Simulation summary

monoclinic Al2WMo in C2/m, no. 12 was studied in rev-vdW-DF2, where its calculated bandgap energy equals 0.00 eV.
hexagonal WRuO4 in P-6m2, no. 187 was studied in PBE+D3(BJ), where its theoretical density equals 8.292 g/cm3, its average nearest-neighbor distance ⟨dNN⟩ equals 2.045 Å, its lattice parameter along the a axis equals 2.860 Å, its unit-cell parameter c equals 9.865 Å and its average of the 6 shortest interatomic distances from the Ru site equals 2.030 Å.
A two-dimensional crystal of HfMoS4 (biaxial in-plane strain ε = +1.5%) was studied in DFT (PBEsol), where its work function Φ equals 6.23 eV.
Within r2SCAN+rVV10, orthorhombic WMoO6 in Pmn21, no. 31 (-1% isotropic strain within the (010) plane) is found to have a lattice parameter along the a axis of 3.683 Å, a unit-cell edge length b of 13.95 Å, a unit-cell parameter c of 3.794 Å, a theoretical density of 6.401 g/cm3, an average nearest-neighbor distance ⟨dNN⟩ of 1.775 Å and a shortest bond length from O to its first coordination sphere of 1.673 Å.
CdHgAsBr in R3m was studied in PET-OMat-S+D3(BJ) (machine-learned potential), where its lowest q = 0 optical phonon frequency ν_opt (minus sign if imaginary) equals 10.97 cm^-1.
PbZnSe2 in P3m1 was studied in PET-OMat-S (machine-learned potential), where its formation enthalpy equals -0.50 eV per atom.
Cd2Zn4S3Te3 in Cm was studied in DFT (PBE), where its formation enthalpy equals -0.55 eV per atom.
Within r2SCAN meta-GGA, hexagonal elemental silicon in P63/mmc, no. 194 is found to have a D(E) averaged from about 0.2 eV below to about 0.2 eV above EF of 0.377 states/eV per atom.
Within PW91, monoclinic germanium oxide in Cc, no. 9 is found to have a calculated Eg (direct) of 3.346 eV. In experiments on GeO2 (rutile, P42/mnm), the band gap is 4.6 eV (single crystal, spectroscopic ellipsometry).
rhombohedral Ta3Nb2C5 in R-3m, no. 166 was studied in PET-MAD-S 1.6 (machine-learned potential), where its mean atomic volume equals 11.2 Å3/atom.
Within DFT (PBEsol), CoZnTe2 in R3m (-3% uniaxial strain along [1-100]) is found to have a mean atomic volume of 24.8 Å3/atom.
Within PET-OMAD-S (machine-learned potential), rhombohedral InSbSe3 in R3m, no. 160 is found to have a second-order elastic constant C11 of 59.46 GPa, a second-order elastic constant C12 of 64.29 GPa, a second-order elastic constant C13 of 47.36 GPa, a second-order elastic constant C33 of 66.39 GPa and a second-order elastic constant C44 of -83.33 GPa.
Fe3GaO6 in R3 was studied in DFT (PBE) (remark: doubtful), where its effective mass of electrons equals 3.02 m_e.
monoclinic CaCdCl4 in C2/m, no. 12 was studied in PBE+D3(BJ) (remark: doubtful), where its reciprocal of the direction-averaged inverse hole effective mass equals 1.545 m_e.
monoclinic Sc2GeSiO7 in Cm, no. 8 was studied in SevenNet-l3i5 (machine-learned potential), where its G_VRH equals 59.59 GPa, its Hill Young's modulus EH equals 157.5 GPa, its Poisson's ratio (Voigt–Reuss–Hill average) equals 0.322, its speed of sound (longitudinal, polycrystalline) equals 7.819 km/s, its vt (polycrystal) equals 4.010 km/s and its Debye temperature from elastic wave velocities equals 578.8 K.
Within DFT (PBEsol), tetragonal BaPd2CTe in P4mm, no. 99 (-3% isotropic strain within the (001) plane) is found to have a lattice parameter along the a axis of 3.794 Å, a unit-cell parameter c of 6.976 Å, a theoretical density of 8.098 g/cm3, an average nearest-neighbor distance ⟨dNN⟩ of 2.480 Å, a shortest bond length from Pd to its first coordination sphere of 2.133 Å and a maximum distance from Pd to its first-shell neighbors of 2.133 Å.